Formula, Symmetry, System, expt., Theory, Remark, Result
LiPtAs, #216, -, -, "a learned potential, which relaxed it where DFT didn't", -, "volume, as a learned potential alone relaxes it 16.21 Å³ per atom; formation energy, as a learned potential alone relaxes it -0.457 eV per atom; energy above rivals, as a learned potential alone relaxes it 184 meV per atom"
HfSiSe, #129, -, -, "r2SCAN+rVV10, from the optical spectrum", -, plasma energy of the free electrons 2.31 eV
Pt2InSb, #51, -, -, r2SCAN, -, resistivity at 300 K 12.2 μΩ cm
BaPt2, Fd-3m, -, -, "phonons alone in PBEsol, at 300 K", -, mean free path of electrons at 300 K 8.2 nm
KGeTe, #63, -, -, PBEsol, -, volume 35.8 Å³ per atom
NaLi2NbSe4, #121, -, -, "r2SCAN+rVV10, an upper bound", -, depth of the polar well 0.0 meV per atom; barrier to reversing the polarisation 0.0 meV per atom
LiCu2Si, #225, -, -, PBE, -, net magnetic moment 0.00 μB per atom
BN, #67, -, "BN (hexagonal, AA' stacking, P63/mmc): highest zone-centre phonon = 1366 cm⁻¹ (Raman spectroscopy)", r2SCAN+D4, without LO-TO splitting, highest zone-center phonon frequency 1491 cm⁻¹
CaZrF6, #84, -, -, "r2SCAN, of the electrons alone, at long wavelengths", -, refractive index 1.558; birefringence 0.016
LiGa2Al, #123, -, -, r2SCAN, -, phonon-limited resistivity at 300 K along the best direction in r2SCAN 5.89 μΩ cm; ratio of the highest to the lowest resistivity by direction in r2SCAN 1.06; phonon-limited resistivity at 77 K by Ziman's formula in r2SCAN 0.93 μΩ cm; rise of the phonon-limited resistivity with temperature at 300 K in r2SCAN 0.37 % per K; Drude lifetime of the electrons at 300 K in r2SCAN 8.6 fs; plasma energy in r2SCAN 9.74 eV
8H-ZnS, -, -, "ZnS (cubic, F-43m): thermal conductivity = 0.27 W/(cm K) (300 K)", Boltzmann equation in r2SCAN, -, "share of the lattice thermal conductivity that is tunnelling between modes at 300 K by the Boltzmann equation in r2SCAN 1 %; mean lattice thermal conductivity in r2SCAN at 300 K 27.1 W/(m K); ratio of the best direction's lattice thermal conductivity to the worst's at 300 K by the Boltzmann equation in r2SCAN 1.25; lattice thermal conductivity in its worst direction at 300 K by the Boltzmann equation in r2SCAN 23.25 W/(m K); mean width of the phonons, as a share of their frequency, at 300 K by the Boltzmann equation in r2SCAN 1.8 %"
Y2RuRhI, P63mc, -, -, r2SCAN+rVV10, -, density 6.55 g/cm³; cohesive energy 5.28 eV/atom; states at Fermi level 0.648 per eV per atom
RhGeSi2As3, #1, -, -, r2SCAN+rVV10, -, formation energy -0.30 eV per atom
MgGaAl, #62, "wavelength: 633, thickness: 10", -, PBE, -, least plasma energy over polarisations 4.36 eV; reflectance at 633 nm 79 %; plasmonic quality −ε1/ε2 at 633 nm 0.56; lightness L* 92; redness a* 0.00; yellowness b* -1
Li2Pd2Sn, #160, -, -, r2SCAN, -, volume 15.1 Å³ per atom
Sc2CI, #194, -, -, r2SCAN, -, energy above competing phases 23 meV/atom